DFT results

With r²SCAN, we obtain for F6InP in No. 166 a volume per atom of 15 Å3/atom.

With r2SCAN+rVV10, we obtain for CsLuCdTe3 in Cmcm a volume per atom of 36 Å3/atom. In the lab, it shows a volume of 36.40 Å³/atom (293 K, diffraction).

With GGA-PBEsol, we obtain for BiSc4Te3 in No. 139 a volume per atom of 25 Å3/atom.

With r²SCAN, we obtain for Co4GaGeZn2 in No. 166 a volume per atom of 12 Å3/atom.

Calculations on Ca3Pd2 in No. 148 with r²SCAN yield a volume per atom of 26 Å3/atom.

Calculations on alpha-ThSi2-type LaSi2 in I41/amd with GGA-PBEsol yield a volume per atom of 21 Å3/atom.

With r²SCAN, we obtain for Fe6Ga6Mn in No. 71 a volume per atom of 14 Å3/atom.

Calculations on CuI12Y7 in No. 148 with r2SCAN+rVV10 yield a volume per atom of 35 Å3/atom.

With r²SCAN, we obtain for V4C3 in R-3m a volume per atom of 10 Å3/atom.

Calculations on BK3N2 in No. 14 with r²SCAN yield a volume per atom of 19 Å3/atom.

Calculations on CdMg2S4Zn in No. 31 with r²SCAN yield a volume per atom of 22 Å3/atom.

With r2SCANh, we obtain for rock-salt OYb (ISPIN = 1) a volume per atom of 14 Å3/atom. In the lab, OYb (Fm-3m) shows a volume of 14.35 Å³/atom (diffraction).

Calculations on CuO16Zr7 in No. 1 with r²SCAN yield a volume per atom of 11 Å3/atom.

With r²SCAN, we obtain for Sc2Mg3Tl3 in Pmmm a volume per atom of 22 Å3/atom.

With r²SCAN, we obtain for AgF5Mn in No. 15 a volume per atom of 14 Å3/atom.

Calculations on Bi8Te3 in No. 166 with r2SCAN+D4 yield a volume per atom of 35 Å3/atom.

Calculations on BaNd2NiO5 in No. 71 with r2SCAN+U yield a volume per atom of 15 Å3/atom. Experiment gives it a volume of 14.70 Å³/atom (diffraction).

With HSE, we obtain for B3Na in No. 127 a volume per atom of 10 Å3/atom.

With r²SCAN, we obtain for ClPr3S8Si2 in No. 15 a volume per atom of 24 Å3/atom. In the lab, it shows a volume of 23.02 Å³/atom (diffraction).

Calculations on (NH4)2TeBr6 in Fm-3m with HSE06+D3 yield a volume per atom of 17 Å3/atom.

With r²SCAN, we obtain for Ni5B3 in Cmcm a volume per atom of 9 Å3/atom.

Calculations on Nd2O2S in No. 164 with r²SCAN yield a volume per atom of 19 Å3/atom. In the lab, it shows a volume of 18.31 Å³/atom (diffraction).

Calculations on V24Mo24C24Se in P31m (no spin) with r²SCAN yield a volume per atom of 12 Å3/atom.

With HSE, we obtain for As2BaGa2 in No. 14 a volume per atom of 26 Å3/atom. Experiment gives it a volume of 25.62 Å³/atom (200 K, diffraction).